First-principles data

Q: What does LDA (VWN) give for MnIr2 (Cmmm) (+1.2% uniaxial strain along [010])?
A: The D(E) averaged from about 0.2 eV below to about 0.2 eV above EF is 1.041 states/eV per atom, the spin polarisation of the electronic states near the Fermi level is 31.73 % and the highest spin magnetic moment among all atomic sites is 2.516 μB.

Q: What does HSE06 give for Ir3Zn (I4/mmm)?
A: The D(E) averaged from about 0.2 eV below to about 0.2 eV above EF is 0.416 states/eV per atom, the average vF is 5.815 10⁵ m/s, the Hill shear modulus is 143.1 GPa, the Hill-averaged Young's modulus is 371.6 GPa, the second-order elastic constant C11 is 437.5 GPa and the second-order elastic constant C12 is 244.7 GPa.

Q: What does LDA give for FeAl (Imma) (+2% (001) biaxial strain)?
A: The D(E) averaged from about 0.2 eV below to about 0.2 eV above EF is 0.859 states/eV per atom, the average vF is 2.815 10⁵ m/s, the spin polarisation of the electronic states near the Fermi level is -45.31 % and the highest spin magnetic moment among all atomic sites is 1.865 μB.
When unstrained FeAl (Pm-3m) is measured, the ordered moment is 0 μB (for Fe).

Task: estimate the PBEsol+D3(BJ) result for TiSe (P63/mmc) (-1% uniaxial strain along [0001]).
Answer: D(E) averaged from about 0.2 eV below to about 0.2 eV above EF 0.525 states/eV per atom, average vF 2.547 10⁵ m/s, strain energy per atom 1.102 meV/atom and σ (uniaxial, tension positive) -2.245 GPa

Q: What does HSE06 give for SiP (I4mm) (constrained to the GeP lattice)?
A: The D(E) averaged from about 0.2 eV below to about 0.2 eV above EF is 0.179 states/eV per atom and the average vF is 16.38 10⁵ m/s.

Task: estimate the SCAN result for LaTaNbAu2 (I-4m2).
Answer: D(E) averaged from about 0.2 eV below to about 0.2 eV above EF 1.205 states/eV per atom

Q: What does WC give for gamma-MoC (+2% (10-10) biaxial strain)?
A: The D(E) averaged from about 0.2 eV below to about 0.2 eV above EF is 0.225 states/eV per atom and the average vF is 5.294 10⁵ m/s.

Task: estimate the BEEF-vdW result for Ga3AlN3Sb (Cm).
Answer: D(E) averaged from about 0.2 eV below to about 0.2 eV above EF 0.055 states/eV per atom

Q: What does PBEsol give for SrCa3Ge4 (Cm) (uniaxial ε_[100] = +2%, ε⊥ = 0)?
A: The D(E) averaged from about 0.2 eV below to about 0.2 eV above EF is 0.435 states/eV per atom, the strain energy per atom is 2.969 meV/atom and the σ (uniaxial, tension positive) is 1.801 GPa.

Task: estimate the PBEsol result for TaNb2Ga (P4/mmm).
Answer: D(E) averaged from about 0.2 eV below to about 0.2 eV above EF 0.529 states/eV per atom, average vF 3.683 10⁵ m/s, Hill shear modulus 84.32 GPa, Hill-averaged Young's modulus 219.8 GPa, second-order elastic constant C11 282.5 GPa and second-order elastic constant C12 151.2 GPa

Q: What does WC give for Zr3In (Pm-3n)?
A: The D(E) averaged from about 0.2 eV below to about 0.2 eV above EF is 1.155 states/eV per atom.

Q: What does WC give for LaMnSi (P4/nmm)?
A: The D(E) averaged from about 0.2 eV below to about 0.2 eV above EF is 0.757 states/eV per atom, the spin polarisation of the electronic states near the Fermi level is -68.63 % and the highest spin magnetic moment among all atomic sites is 1.824 μB.
Experimentally, LaMnSi (P4/nmm) has an ordered moment of 3.27 μB (for Mn, at 1.4 K, by neutron diffraction, on a polycrystal).

Q: What does r2SCAN+D4 give for Ba2Ag (I4/mmm)?
A: The D(E) averaged from about 0.2 eV below to about 0.2 eV above EF is 0.914 states/eV per atom and the average vF is 3.990 10⁵ m/s.

Task: estimate the N12 result for Ti3Sn (P4/mmm).
Answer: D(E) averaged from about 0.2 eV below to about 0.2 eV above EF 1.516 states/eV per atom and average vF 1.826 10⁵ m/s

Task: estimate the optB86b-vdW result for ZrRhPtAu (Pmmm).
Answer: D(E) averaged from about 0.2 eV below to about 0.2 eV above EF 0.130 states/eV per atom

Task: estimate the WC result for Mo3W (Pm-3n).
Answer: D(E) averaged from about 0.2 eV below to about 0.2 eV above EF 0.562 states/eV per atom

Q: What does r2SCAN give for Mg4IrPtSi2 (P-6m2) (constrained to the Mg4IrPtAl2 lattice)?
A: The D(E) averaged from about 0.2 eV below to about 0.2 eV above EF is 0.149 states/eV per atom.

Q: What does r2SCAN give for Ru2Ag (R32)?
A: The D(E) averaged from about 0.2 eV below to about 0.2 eV above EF is 1.432 states/eV per atom, the direction-averaged Drude plasma frequency is 2.843 eV, the basal-plane Drude plasma energy ħω_p is 2.876 eV, the c-axis Drude plasma frequency is 2.776 eV, the direction-averaged resistivity scaling figure of merit (ρ0λ) is 12.86 10⁻¹⁶ Ω m² and the product of resistivity and electron mean free path in the ab plane is 13.02 10⁻¹⁶ Ω m².

Q: What does HSE06 give for CrRh (Pmma) (at p = 6 GPa)?
A: The D(E) averaged from about 0.2 eV below to about 0.2 eV above EF is 0.802 states/eV per atom and the average vF is 4.493 10⁵ m/s.

Task: estimate the AM05 result for YWO4 (Cmmm) (-3% biaxial strain in the (001) plane).
Answer: D(E) averaged from about 0.2 eV below to about 0.2 eV above EF 0.395 states/eV per atom

Task: estimate the rev-vdW-DF2 result for NiSi (Pmmn).
Answer: D(E) averaged from about 0.2 eV below to about 0.2 eV above EF 0.287 states/eV per atom and average vF 5.786 10⁵ m/s

Task: estimate the AM05 result for LaYCo (Immm) (at p = 8 GPa) (remark: doubtful: the average over energy may be far from the value at the Fermi level itself, and can even change the other way).
Answer: D(E) averaged from about 0.2 eV below to about 0.2 eV above EF 0.908 states/eV per atom

Q: What does PBEsol give for infinite-layer CaCuO2 (-2% [100] uniaxial strain)?
A: The D(E) averaged from about 0.2 eV below to about 0.2 eV above EF is 0.173 states/eV per atom, the average vF is 6.772 10⁵ m/s, the strain energy per atom is 3.851 meV/atom and the σ (uniaxial, tension positive) is -5.493 GPa.

Task: estimate the MS2 result for CdRuPdIn (F-43m).
Answer: D(E) averaged from about 0.2 eV below to about 0.2 eV above EF 0.433 states/eV per atom and average vF 5.289 10⁵ m/s

Task: estimate the r2SCAN result for HfTaGa (Fmmm).
Answer: D(E) averaged from about 0.2 eV below to about 0.2 eV above EF 0.327 states/eV per atom, direction-averaged Drude plasma frequency 3.172 eV and direction-averaged resistivity scaling figure of merit (ρ0λ) 25.22 10⁻¹⁶ Ω m²

Task: estimate the PBEsol result for Mo2PtPd3 (Pmm2).
Answer: D(E) averaged from about 0.2 eV below to about 0.2 eV above EF 0.661 states/eV per atom, direction-averaged Drude plasma frequency 5.522 eV and direction-averaged resistivity scaling figure of merit (ρ0λ) 8.498 10⁻¹⁶ Ω m²

Task: estimate the PBEsol result for V2WSi6 (C222).
Answer: D(E) averaged from about 0.2 eV below to about 0.2 eV above EF 0.465 states/eV per atom, Hill shear modulus 163.9 GPa, Hill-averaged Young's modulus 387.4 GPa, polycrystalline Poisson's ratio ν (Hill average) 0.182, polycrystalline longitudinal elastic wave velocity vl 8.014 km s⁻¹ and shear sound speed (polycrystalline) 4.996 km s⁻¹

Task: estimate the PBEsol result for Si2Al3 (R-3m) (on the lattice of Ga2Al3).
Answer: D(E) averaged from about 0.2 eV below to about 0.2 eV above EF 0.414 states/eV per atom, direction-averaged Drude plasma frequency 11.66 eV, basal-plane Drude plasma energy ħω_p 11.76 eV, c-axis Drude plasma frequency 11.45 eV, direction-averaged resistivity scaling figure of merit (ρ0λ) 5.314 10⁻¹⁶ Ω m² and product of resistivity and electron mean free path in the ab plane 5.266 10⁻¹⁶ Ω m²

Q: What does r2SCAN give for K2BaPtO4 (I-4m2)?
A: The D(E) averaged from about 0.2 eV below to about 0.2 eV above EF is 1.360 states/eV per atom.

Q: What does vdW-DF2 give for 2H-VTe2 (P63/mmc)?
A: The D(E) averaged from about 0.2 eV below to about 0.2 eV above EF is 0.332 states/eV per atom, the spin polarisation of the electronic states near the Fermi level is 56.54 % and the highest spin magnetic moment among all atomic sites is 1.120 μB.

Q: What does r2SCAN+D3(BJ)-ATM give for Hf3CN2 (P-62m)?
A: The D(E) averaged from about 0.2 eV below to about 0.2 eV above EF is 0.633 states/eV per atom.

Task: estimate the HSE12s+SOC result for TaWNb2C4 (Pmm2) (constrained to the TaWMo2C4 lattice).
Answer: D(E) averaged from about 0.2 eV below to about 0.2 eV above EF 0.467 states/eV per atom